Simulation summary

Within PBE+D3(BJ), 1T-hafnium disulphide is found to have a Hill-averaged shear modulus G_H of 28.56 GPa, a modulus of elasticity (Hill average) of 69.18 GPa, an elastic tensor component C11 of 145.2 GPa, an elastic tensor component C12 of 26.81 GPa and an elastic tensor component C13 of 8.51 GPa.

aluminium nitride was studied in PBE+D3(BJ), where its Hill-averaged shear modulus G_H equals 122.3 GPa, its modulus of elasticity (Hill average) equals 305.2 GPa, its elastic tensor component C11 equals 385.0 GPa, its elastic tensor component C12 equals 136.6 GPa and its elastic tensor component C13 equals 104.3 GPa. When it is measured, the shear modulus is 130 GPa, the Young's modulus is 345 GPa (bulk value), the C11 is 410 GPa, the C12 is 148.5 GPa (single crystal, 300 K) and the C13 is 100 GPa.